Computed values

rev-vdW-DF2 gives Cs2AgVS4 [Fddd] a lattice parameter along the a axis of 5.801 Å, a cell length b of 13.948 Å and a lattice constant c of 23.984 Å. Measurements on it find a = 5.846, b = 13.943, c = 24.241 Å (diffraction, on the paper's own axes). BEEF-vdW predicts that hexagonal Co2Al5 [P63/mmc] has a lattice parameter along the a axis of 7.675 Å and a lattice constant c of 7.599 Å. When it is measured, a = 7.672, c = 7.609 Å (Co2Al5 type, hP28). r2SCAN+D3 predicts that double perovskite barium magnesium tungstate [Fm-3m] has a lattice parameter along the a axis of 8.085 Å. Experiment gives it a = 8.108 Å (diffraction). PBE0 predicts that hexagonal yttrium indium oxide [P63cm] has a lattice parameter along the a axis of 6.276 Å and a lattice constant c of 12.247 Å. Experimentally, it has a = 6.273, c = 12.256 Å (powder X-ray diffraction). r2SCAN+D3 predicts that CsCl-type thallium bromide [Pm-3m] has a lattice parameter along the a axis of 3.962 Å. In the lab, it shows a = 3.99 Å (CsCl type). r2SCAN+D3 predicts that monoclinic Ba6SbB3S12 [P21/c] has a lattice parameter along the a axis of 12.899 Å, a cell length b of 21.107 Å, a lattice constant c of 8.402 Å and a crystallographic angle β of 101.69 deg. rev-vdW-DF2 predicts that orthorhombic Ba3ThSe7 [Imm2] has a lattice parameter along the a axis of 5.816 Å, a cell length b of 12.464 Å and a lattice constant c of 9.515 Å. PBE predicts that monoclinic InBr3 (indium(III) bromide) [C2/m] has a lattice parameter along the a axis of 6.932 Å, a cell length b of 12.003 Å, a lattice constant c of 7.580 Å and a crystallographic angle β of 106.61 deg. Measurements on it find a = 6.646, b = 11.641, c = 6.633 Å (diffraction, on the paper's own axes). LAK gives chiolite (Na5Al3F14) a lattice parameter along the a axis of 6.922 Å and a lattice constant c of 10.280 Å. Experimentally, it has a = 7, c = 10.39 Å (chiolite, powder, 298 K, X-ray diffraction). rev-vdW-DF2 predicts that C15 HfV2 [Fd-3m] has a lattice parameter along the a axis of 7.255 Å. As measured, HfV2 (Fd-3m) has a = 7.412 Å (diffraction). LAK gives orthorhombic Li2GeO3 (lithium metagermanate) [Cmc21] a lattice parameter along the a axis of 9.603 Å, a cell length b of 5.478 Å and a lattice constant c of 4.903 Å. In the lab, Li2GeO3 (Cmc21) shows a = 9.634, b = 5.481, c = 4.843 Å (diffraction, on the paper's own axes). HSE06+D3 predicts that Rh2O3 [R-3c] has a lattice parameter along the a axis of 5.074 Å and a lattice constant c of 13.744 Å. In experiments on it, a = 5.108, c = 13.87 Å (corundum, low-temperature modification). B3LYP gives 1T-chromium ditelluride a lattice parameter along the a axis of 3.981 Å and a lattice constant c of 6.437 Å. Experiment gives it a = 3.796, c = 6.026 Å (1.6 K, neutron powder diffraction). r2SCANh gives sigma-phase Ta2Al a lattice parameter along the a axis of 9.906 Å and a lattice constant c of 5.177 Å. As measured, it has a = 9.828, c = 5.232 Å (Nb2Al type). r2SCAN+D3 predicts that NiTa2O6 [P42/mnm] has a lattice parameter along the a axis of 4.715 Å and a lattice constant c of 9.073 Å. In the lab, it shows a = 4.722, c = 9.15 Å (tri-rutile, powder, diffraction). r²SCAN predicts that monoclinic NbSe3 (niobium triselenide) [P21/m] has a lattice parameter along the a axis of 10.329 Å, a cell length b of 3.511 Å, a lattice constant c of 15.839 Å and a crystallographic angle β of 109.10 deg.